Within DFT (PBEsol), Se5SnZn4 [I4/mmm] is found to have a volume of 20 Å³/atom.

Within MEAM (force field), fcc Ni is found to have a volume of 11 Å³/atom. Measurements on it find a volume of 10.94 Å³/atom (293 K, diffraction).

Within DFT (PBEsol), ordered Na0.5Li0.5Se [P-6m2] is found to have a volume of 22 Å³/atom.

ordered In0.25Sc0.25Al0.5N [P3m1] was studied in r2SCAN meta-GGA, where its volume equals 13 Å³/atom.

MgPb2Se2Te [Imm2] (+0.75% biaxial strain in the (010) plane) was studied in MACE-MPA-0 (machine-learned potential), where its volume equals 29 Å³/atom.

Within DFT (PBE), Fe2Co2PtNi [P4mm] (+1.2% biaxial strain in the (001) plane) is found to have a volume of 12 Å³/atom.

Ge7SiC8 [P3m1] was studied in rev-vdW-DF2, where its volume equals 13 Å³/atom.

Within r2SCAN meta-GGA, NbO8TiV2 [Cmmm] (-1.2% biaxial strain in the (100) plane) is found to have a volume of 10 Å³/atom.

Within EAM (force field), Co2FeNi [R-3m] is found to have a volume of 11 Å³/atom.

C7Nb5Ta2 [C2/m] (C2/m order with 48% unlike pairs) was studied in DFT (PBE), where its volume equals 11 Å³/atom.

CdI2-type MgI2 [P-3m1] (-2% biaxial strain in the (0001) plane) was studied in DFT-LDA, where its volume equals 31 Å³/atom. In experiments on unstrained MgI2 (P-3m1), the volume is 34.18 Å³/atom (150 K, diffraction).

Within DFT (PBEsol), ordered Si0.5Ge0.25Sn0.25 [P-4m2] (+0.5% biaxial strain in the (110) plane) is found to have a volume of 24 Å³/atom.

Within MEAM (force field), Fe5Mn3 [Cmm2] is found to have a volume of 12 Å³/atom.

ordered BaHf0.5Zr0.5O3 [Fm-3m] (at 6 GPa) was studied in PET-OMAD-S (machine-learned potential), where its volume equals 14 Å³/atom.

spinel CoO4Rh2 (-1% biaxial strain in the (001) plane) was studied in MACE-MPA-0 (machine-learned potential), where its volume equals 11 Å³/atom.

BiSbSe2Te [R3m] was studied in PBE+D3(BJ), where its volume equals 29 Å³/atom.

ordered CoAuIn1.5Al1.5 [Pm] (+1.2% biaxial strain in the (001) plane) was studied in DFT-LDA, where its volume equals 17 Å³/atom.

HfZrSe4 [Pmmn] was studied in r2SCAN meta-GGA, where its volume equals 24 Å³/atom.

stishovite (O2Si) was studied in DFT (PBEsol), where its volume equals 8 Å³/atom. Experimentally, it has a volume of 7.75 Å³/atom (diffraction).

Within DFT (PBEsol), TaWCo6 [P-6m2] (+2.4% uniaxial strain along [11-20]) is found to have a volume of 12 Å³/atom.

Al2Ga2PAs3 [R3m] was studied in GFN1-xTB (tight binding), where its volume equals 23 Å³/atom.

IMn2P [R-3m] was studied in DFT (PBE), where its volume equals 20 Å³/atom.

Al8Cu3Ir [C222] was studied in r2SCAN meta-GGA, where its volume equals 15 Å³/atom.

ordered Cd0.375Zn0.625O [Pm] was studied in DFT (PBE), where its volume equals 14 Å³/atom.